Computed values

* Mo2GeSi3 (P4/nmm): PET-OMAD-S (machine-learned potential) formation energy -0.49 eV/atom
* Zn₇S₃Te₄ (#44), +4.5% shear strain between [001] and [100]: AM05 theoretical direct band gap 0.602 eV
* strontium hexafluorotitanate (#225): DFT-PBEsol Hill shear modulus 19.54 GPa, aggregate Young's modulus Y (VRH) 52.29 GPa, c11 141.4 GPa, c12 9.90 GPa, c44 5.89 GPa
* Hg4S3Se (Pmn21): DFT-PBEsol formation energy -0.20 eV/atom
* MgCu₂B₂ (#139): DFT (LDA) mean density of states in a window of roughly ±0.2 eV centred on EF 0.352 states/eV per atom
* ordered Sc₀.₅Ga₀.₅N (#38): DFT-PBEsol theoretical band gap Eg 0.74 eV
* ScZrSn (I4mm): OFR2 (remark: doubtful: it relaxed to a cell whose proportions differ from the given one's by over 8%) formation energy -0.41 eV/atom
* Rb₂PbO₃ (#36): hybrid DFT (HSE06) theoretical direct band gap 2.787 eV
* BaYNi₂Si₂ (#99): DFT-PBEsol resistivity–mean free path product in the basal plane 14.69 10⁻¹⁶ Ω m², bulk resistivity × MFP, c direction 101.2 10⁻¹⁶ Ω m², VRH Poisson's ratio 0.232, longitudinal wave speed cL in a polycrystal 3.934 km/s, polycrystalline shear wave velocity 2.325 km/s, θD^el 281.6 K
* Ruddlesden-Popper Sr2TiO4 (I4/mmm): SG4 orientationally averaged electronic relative permittivity εr,∞ 5.054, n_avg (long-wavelength limit, mean over directions) 2.248, birefringence Δn (ne − no) -0.073; vs experimental value: electronic permittivity 4.5 (powder, infrared reflectivity fit)
* HfGe2 (Fddd): DFT-PBEsol formation energy -0.54 eV/atom
* potassium tetrachlorozincate (#139): DFT (r2SCAN) theoretical band gap Eg 3.95 eV
* InGa3PBi3 (Amm2): DFT-PBEsol wavenumber of the lowest-lying optical phonon at the Brillouin zone centre (negative if imaginary) 11.21 cm-1
* BaV2O6 (C2/m): hybrid DFT (HSE06) theoretical direct band gap 4.623 eV
* ordered Mg₀.₂Cd₀.₈Te (#160), +2.25% uniaxial strain along [1-100]: PET-MAD-S 1.6 (machine-learned potential) atomic volume 35.1 Å3/atom
* Tl₄BiSb₃ (#139): DFT (LDA) atomic volume 28.3 Å3/atom
* ordered Sn₀.₃₇₅Si₀.₁₂₅Ge₀.₅ (#8), at 1 GPa: optB86b-vdW mean density of states in a window of roughly ±0.2 eV centred on EF 0.105 states/eV per atom
* ZnCo₃Al₂ (#123): DFT-PBEsol mean density of states in a window of roughly ±0.2 eV centred on EF 0.369 states/eV per atom, Hill shear modulus 117.1 GPa, aggregate Young's modulus Y (VRH) 291.9 GPa, c11 302.3 GPa, c12 136.1 GPa, c13 139.4 GPa
* CsRbGeCl₄ (#107), -1% uniaxial strain along [110]: hybrid DFT (HSE06) theoretical direct band gap 2.281 eV, strain energy Es 0.229 meV atom⁻¹, uniaxial stress (tension positive) -0.221 GPa
* YHBrI (P63mc), -2% uniaxial strain along [0001]: rVV10 atomic volume 24.2 Å3/atom
* Mg₈Cu₂AlZn (#89), -1% uniaxial strain along [001]: r²SCAN+D3(BJ) theoretical band gap Eg 0.00 eV
* PdIn2 (Fm-3m): r²SCAN-L atomic volume 22.3 Å3/atom
* Ag2B2TeS2Se (C2): MGGAC harmonic mean of the directional hole effective masses 0.632 m_0
* MoSnS₄ (#82), on the lattice of HfSnS4: hybrid DFT (HSE06) theoretical band gap Eg 0.30 eV
* MgScCo₄ (#216): DFT-PBEsol atomic volume 12.9 Å3/atom
* MgTiAu2Si2 (P-6m2): DFT (r2SCAN) ρ 8.636 g/cm³, nearest-neighbor distance averaged over all atoms 2.563 Å, unit-cell parameter a 4.111 Å, lattice parameter c 6.860 Å, average distance from the Ti site to its 14 nearest neighbors 2.957 Å
* Pt₄S₂SeOTe₄ (#8): DFT (LDA) theoretical band gap Eg 0.00 eV
* ordered Al₀.₂₅In₀.₇₅P (#215), -3% uniaxial strain along [111]: DFT (r2SCAN) atomic volume 23.9 Å3/atom
* CdPbF₆ (#148), +3% biaxial strain in the (0001) plane: hybrid DFT (HSE06) (remark: doubtful: it relaxed to a cell whose proportions differ from the given one's by over 8%) theoretical direct band gap 4.146 eV, strain energy Es 1.106 meV atom⁻¹, mean in-plane stress σ∥ (positive = tensile) 0.349 GPa
* Sc2Se3 (Pnma): DFT-PBEsol incompressibility 78 GPa
* LaCuAlSi₂ (#107): DFT-PBEsol mean density of states in a window of roughly ±0.2 eV centred on EF 0.242 states/eV per atom, Hill shear modulus 53.64 GPa, aggregate Young's modulus Y (VRH) 135.8 GPa, c11 145.2 GPa, c12 66.65 GPa, c13 70.21 GPa
* tetragonal CHN (#107), at 4.5 GPa: HSE06+D3 volumetric change -27.37 %